{"formula": "rutile TiO2", "case": "biaxial ε_∥ = +1.5%, (001) plane", "xc": "GGA-PBEsol", "remark": "doubtful", "wavenumber of the lowest-lying optical phonon at the Brillouin zone centre (negative if imaginary) [cm⁻¹]": 49.77}
{"formula": "Ta3NbO10", "sg": "Pmm2", "xc": "GGA-PBE", "longest Nb bond length in the first coordination shell [Å]": 2.127}
{"formula": "KMgBiH6", "sg": "P3m1", "xc": "MACE-MPA-0 (machine-learned potential)", "remark": "without LO-TO splitting", "top zone-centre optical mode [cm⁻¹]": 1631}
{"formula": "WMo3S4Se4", "sg": "P3m1", "case": "+3% [11-20] uniaxial strain, lateral dimensions fixed", "xc": "PBE+D3(BJ)", "computed bandgap [eV]": 0.5}
{"formula": "HgZnSe2", "sg": "P3m1", "xc": "DFT-LDA", "wavenumber of the lowest-lying optical phonon at the Brillouin zone centre (negative if imaginary) [cm⁻¹]": 30.27}
{"formula": "Nb3MoO6", "sg": "R3", "case": "biaxial ε_∥ = +1%, (0001) plane", "xc": "GGA-PBEsol", "mean atomic volume [Å³/atom]": 11}
{"formula": "FeTeO3F", "sg": "P21/c", "xc": "r2SCAN meta-GGA", "maximum site-projected spin moment [μB]": 4.150}
{"formula": "cotunnite (PbCl2)", "sg": "Pnma", "case": "+1.6% uniaxial strain along [100]", "xc": "GGA-PBEsol", "mean atomic volume [Å³/atom]": 26, "experimental value": "unstrained PbCl2 (Pnma): volume 25.91 Å³/atom (diffraction)"}